C3H10N2TeZn (Pbcm): calculated and measured properties

Volume
- expt.: 10.63 Å³/atom (293 K, diffraction)
- calculated, r²SCAN+rVV10: 10.26 Å³/atom